crystal & symmetry & case & observed & functional & remark & result \\
\hline
Si3N4 & P63/m & on the lattice of Ge3N4 & - & GGA-PBE & - & mean distance to the nearest neighbour 1.846 Å; mean distance from the Si site to its 4 nearest neighbours 1.851 Å \\
YInSe$_2$Cl$_2$ & - & sheet & - & GLLB-SC & - & mean electron effective mass 0.61 electron masses \\
Be2Ru & P63/mmc & - & - & PET-OMat-S (machine-learned potential) & - & formation energy -0.34 eV per atom \\
hexagonal close-packed Pd & - & -2% equibiaxial strain in (10$\bar{1}$0) & - & rev-vdW-DF2 & - & density of states within about 0.2 eV of the Fermi level 2.377 states/eV per atom; energy relative to the unstrained cell 8.355 meV/atom; mean in-plane stress, positive in tension -4.362 GPa \\
monoclinic Ga$_8$Se$_5$S$_3$ & Cm & -3.6% equibiaxial strain in (100) & - & r2SCAN+D3(BJ) & - & mean in-plane stress, positive in tension -5.580 GPa \\
monoclinic RuNi$_2$Cu$_2$ & C2/m & +3% equibiaxial strain in (100) & - & GGA-PBEsol & - & volume 11.7 Å³ per atom \\
orthorhombic Pt$_3$NiCu$_8$ & Pmmm & under uniaxial strain of +1.5% in the [100] direction & - & GGA-PBEsol & - & longest distance from Cu to its first shell of neighbours 2.614 Å; mean transverse strain -0.600 % \\
hexagonal TaN & P6$_3$/mmc & - & volume = 9.89 Å³/atom (diffraction) & LDA & - & volume 10.2 Å³ per atom \\
cubic Zn$_4$VN$_4$ & P$\bar{4}$3m & - & - & WC & - & density of states within about 0.2 eV of the Fermi level 0.370 states/eV per atom; spin polarisation near the Fermi level 69.99 %; largest spin moment on one atom 0.823 μB \\
tetragonal GeSi$_9$ & I$\bar{4}$ & - & - & Tersoff (force field) & without LO-TO splitting & highest zone-center phonon frequency 532 cm⁻¹ \\
trigonal ZrMoN$_2$ & P$\bar{3}$m1 & - & - & GGA-PBE & - & volume 11.1 Å³ per atom \\
cubic TiNiAl$_2$ & Fm$\bar{3}$m & under 4.5 GPa & - & MACE-MPA-0 (machine-learned potential) & - & volume 13.4 Å³ per atom \\
In3AlN4 & P3m1 & - & - & PW91 & doubtful: it includes the strain energy of another functional's geometry & formation energy -0.23 eV per atom \\
orthorhombic Ni$_3$Ag$_3$Al$_2$ & Pmm2 & - & - & GGA-PBE & - & lattice constant a 4.344 Å; lattice constant b 5.522 Å; lattice constant c 4.735 Å; density 8.095 g/cm³; mean distance to the nearest neighbour 2.638 Å; shortest distance from Ni to its first shell of neighbours 2.561 Å \\
W2V2Se3Te5 & P3m1 & - & - & PET-OMat-S (machine-learned potential) & doubtful: it includes the strain energy of another functional's geometry & formation energy -0.34 eV per atom \\
tetragonal Ba$_2$MnHgS$_4$ & P4/mmm & ferromagnetic & - & LDA & - & density of states within about 0.4 eV of the Fermi level 0.249 states/eV per atom; spin polarisation near the Fermi level -63.49 %; largest spin moment on one atom 3.660 μB \\